DFT results

Formula  Symmetry  System  Functional  Remark  Result  experiment
Mg₂Cd₄S₃Se₃  P3m1, no. 156  external pressure of 2 GPa  WC  -  direction-averaged hole mass mh (harmonic mean) 0.374 m0  -
LaLuAl₂O₆  P-3m1, no. 164  external pressure of 3 GPa  mBJ  -  direction-averaged hole mass mh (harmonic mean) 3.284 m0  -
MgCdSn₂O₆  Cm, no. 8  -  PBE  doubtful  direction-averaged hole mass mh (harmonic mean) 4.779 m0  -
8H-ZnS  P63mc  +2% biaxial strain in the (0001) plane  GLLB-SC  -  direction-averaged hole mass mh (harmonic mean) 0.427 m0  unstrained ZnS (phase not stated): hole mass 0.58 m_e (300 K, zincblende and wurtzite not distinguished)
B₂NP  Amm2, no. 38  external pressure of 2 GPa  r²SCAN+D3(BJ)  doubtful  direction-averaged hole mass mh (harmonic mean) 0.447 m0  -
YInAl₂N₄  C2/m, no. 12  -  r2SCAN  doubtful  direction-averaged hole mass mh (harmonic mean) 1.002 m0  -
SnGeSi₂O₈  Pmmm, no. 47  -  r2SCAN  -  direction-averaged hole mass mh (harmonic mean) 1.531 m0  -
Cd₄S₃Se  Pm, no. 6  -  PBEsol  -  direction-averaged hole mass mh (harmonic mean) 0.274 m0  -
SrPbZr₂O₆  I-42m, no. 121  (001) plane strained biaxially by -3%  PBEsol  doubtful  direction-averaged hole mass mh (harmonic mean) 1.087 m0  -
Ba₂SrTi₃O₉  P4mm, no. 99  -  revPBE  -  direction-averaged hole mass mh (harmonic mean) 1.335 m0  -
2H-WSe₂  P6₃/mmc, no. 194  -  rev-vdW-DF2  -  direction-averaged hole mass mh (harmonic mean) 0.899 m0  WSe2 (1H monolayer, P63/mmc): hole mass 0.4 m_e (monolayer, doped, scanning SET compressibility)
cerussite (PbCO₃)  Pnma, no. 62  (001) plane strained biaxially by +1%  r²SCAN+rVV10  -  direction-averaged hole mass mh (harmonic mean) 1.451 m0; strain-induced change in total energy 0.483 meV/atom; direction-averaged in-plane stress σip (positive for tension) 0.786 GPa  -